When Pd2AuAg [C2/m] is calculated with PW91, the total density of states (TDOS) at E_F is 0.570 states/eV per atom and the ⟨v_F⟩ is 5.294 10⁵ m/s.
When manganese cobalt nickel phosphide (Mn3CoNi2P3) [Amm2] is calculated with r2SCAN, the total density of states (TDOS) at E_F is 0.592 states/eV per atom, the degree of spin polarisation around E_F is -3.76 % and the highest spin moment of any atom is 3.309 Bohr magnetons.
We ran RPBE on PNbSe4 [Cmmm] and found that its total density of states (TDOS) at E_F is 0.379 states/eV per atom.
When CaGa5 intermetallic [F-43m] (P = 1 GPa) is calculated with r2SCAN+D3(BJ), the total density of states (TDOS) at E_F is 0.568 states/eV per atom.
We ran r2SCAN on lead zinc hydride (Pb2ZnH6) [I4/mmm] and found that its total density of states (TDOS) at E_F is 0.119 states/eV per atom.
We ran LDA on YVSe4 [P-6m2] (remark: doubtful) and found that its total density of states (TDOS) at E_F is 0.906 states/eV per atom.
We ran r2SCAN+rVV10 on Mn2AsBr [P3m1] (P = 1 GPa) and found that its total density of states (TDOS) at E_F is 0.248 states/eV per atom, its ⟨v_F⟩ is 1.773 10⁵ m/s and its highest spin moment of any atom is 4.010 Bohr magnetons.
We ran PBE on face-centered cubic Rh and found that its total density of states (TDOS) at E_F is 1.323 states/eV per atom, its ⟨v_F⟩ is 6.004 10⁵ m/s, its shear modulus (VRH average) is 153.5 GPa, its Young's modulus (Voigt–Reuss–Hill average) is 384.1 GPa, its elastic stiffness coefficient c11 is 411.4 GPa and its elastic stiffness coefficient c12 is 180.4 GPa. When it is measured, the shear modulus is 150 GPa (298 K), the Young's modulus is 380 GPa (fcc, 298 K, annealed), the C11 is 412.6 GPa (single crystal, 300 K) and the C12 is 193.5 GPa (single crystal, 300 K).
We ran PBEsol on FePd3 intermetallic [Pm-3m] (in the unit cell of FeNi3) and found that its total density of states (TDOS) at E_F is 1.094 states/eV per atom, its ⟨v_F⟩ is 2.819 10⁵ m/s, its degree of spin polarisation around E_F is -58.85 % and its highest spin moment of any atom is 2.760 Bohr magnetons. As measured, unstrained FePd3 (Cu3Au (L1_2) type, ordered, Pm-3m) has an ordered moment of 3 μB (for Fe, extrapolated to 0 K, neutron diffraction and magnetization).
When tantalum nitride (TaN) [P63mc] is calculated with r2SCAN+rVV10, the total density of states (TDOS) at E_F is 0.188 states/eV per atom, the ⟨v_F⟩ is 2.441 10⁵ m/s and the total-energy difference E − E_P-62m is 461.5 meV per atom.
We ran PBE on MoV2TaCN3 [P3m1] and found that its total density of states (TDOS) at E_F is 0.281 states/eV per atom.
When CuZnAlP2 [Pmmm] (on the lattice of CuZnAlAs2) is calculated with LDA, the total density of states (TDOS) at E_F is 0.462 states/eV per atom.
When Mg2LiIr3In2 intermetallic [P-4m2] (in the unit cell of Mg2LiNi3In2) is calculated with r2SCAN+rVV10, the total density of states (TDOS) at E_F is 0.229 states/eV per atom.
When platinum nickel silicide (PtNiSi2) [Pmc21] ([010] axis strained uniaxially by +1%) is calculated with PBE, the total density of states (TDOS) at E_F is 0.266 states/eV per atom, the E(ε) − E(0) is 0.737 meV per atom and the uniaxial stress (tension positive) is 1.616 GPa.
When C15 Au2Na (ε_biax = -1.5% in the (001) plane) is calculated with r2SCAN, the total density of states (TDOS) at E_F is 0.225 states/eV per atom, the E(ε) − E(0) is 2.893 meV per atom and the mean in-plane stress σ_∥ (positive = tensile) is -1.589 GPa.
We ran PBEsol on lead bismuth tantalum oxide (Pb2BiTaO6) [P4/mmm] and found that its total density of states (TDOS) at E_F is 0.194 states/eV per atom.
We ran PBE on platinum palladium nickel silicide (PtPdNi2Si4) [Pm] and found that its total density of states (TDOS) at E_F is 0.377 states/eV per atom.
When bcc Nb is calculated with LDA (VWN), the total density of states (TDOS) at E_F is 1.496 states/eV per atom and the ⟨v_F⟩ is 5.928 10⁵ m/s.
When Ti3Hg intermetallic [Pm-3m] is calculated with LDA, the total density of states (TDOS) at E_F is 1.083 states/eV per atom.
We ran r2SCAN on AgAl [Pmmn] (+1.2% biaxial strain in the (010) plane) and found that its total density of states (TDOS) at E_F is 0.226 states/eV per atom.
We ran PBEsol on SrAg5 intermetallic [P6/mmm] and found that its total density of states (TDOS) at E_F is 0.426 states/eV per atom.
When InBP2 [R3m] (P = 4.5 GPa) is calculated with PBE+D3(BJ), the total density of states (TDOS) at E_F is 0.169 states/eV per atom and the ⟨v_F⟩ is 4.643 10⁵ m/s.
We ran PBEsol on YGa2 intermetallic [P6/mmm] (in the unit cell of LaGa2) (remark: doubtful) and found that its total density of states (TDOS) at E_F is 0.421 states/eV per atom and its ⟨v_F⟩ is 6.326 10⁵ m/s.
We ran SCAN on BiMg2SbN4 [I-4m2] and found that its total density of states (TDOS) at E_F is 0.165 states/eV per atom.
We ran vdW-DF-C09 on scandium niobium carbide (ScNbC2) [R-3m] and found that its total density of states (TDOS) at E_F is 0.160 states/eV per atom and its ⟨v_F⟩ is 5.448 10⁵ m/s.
When C15 Zn2Zr is calculated with r2SCAN+SOC, the total density of states (TDOS) at E_F is 1.530 states/eV per atom, the shear modulus (VRH average) is 59.59 GPa, the Young's modulus (Voigt–Reuss–Hill average) is 152.2 GPa, the elastic stiffness coefficient c11 is 194.1 GPa, the elastic stiffness coefficient c12 is 73.39 GPa and the elastic stiffness coefficient c44 is 59.09 GPa.
We ran r2SCAN on TaNbC2 [P-6m2] (+2.25% biaxial strain in the (10-10) plane) and found that its total density of states (TDOS) at E_F is 0.797 states/eV per atom and its ⟨v_F⟩ is 3.698 10⁵ m/s.
We ran PBE on InZnH3 [Pm-3m] and found that its total density of states (TDOS) at E_F is 0.157 states/eV per atom.
When fluorite-type NiSi2 is calculated with r2SCAN, the total density of states (TDOS) at E_F is 0.268 states/eV per atom, the ⟨v_F⟩ is 6.619 10⁵ m/s, the shear modulus (VRH average) is 59.53 GPa, the Young's modulus (Voigt–Reuss–Hill average) is 159.3 GPa, the elastic stiffness coefficient c11 is 207.4 GPa and the elastic stiffness coefficient c12 is 141.9 GPa.
We ran LDA on Ni2Ag3Cu2Ga intermetallic [Pmmm] (ε_biax = -3% in the (001) plane) and found that its total density of states (TDOS) at E_F is 0.306 states/eV per atom.
When hafnium tantalum nitride (HfTa3N4) [P4/mmm] is calculated with PBE, the total density of states (TDOS) at E_F is 0.403 states/eV per atom.
When iridium platinum silicide (IrPtSi2) [Pmn21] (in the unit cell of IrNiSi2) is calculated with PBE, the total density of states (TDOS) at E_F is 0.123 states/eV per atom.